First-principles data

Measurements on Zn (P63/mmc) find a = 2.665, c = 4.947 Å (293 K). With BEEF-vdW, we obtain for hexagonal close-packed Zn a lattice constant a of 2.646 Å and a lattice constant c of 5.292 Å.
With vdW-DF-cx, we obtain for scheelite-type ZrGeO4 a formation energy of -2.70 eV per atom.
Calculations on rutile-type MnF2 with PBEsol+U, on the crystal relaxed again in that, with a U of 3.9 eV on Mn (remark: the highest polar mode's) yield a TO phonon at Γ of 348 cm⁻¹.
When BeAl2O4 (Pnma) is measured, the volume is 8.16 Å³/atom (diffraction). Calculations on olivine-type BeAl2O4 with DFT (LDA) yield a volume of 8.0 Å³ per atom.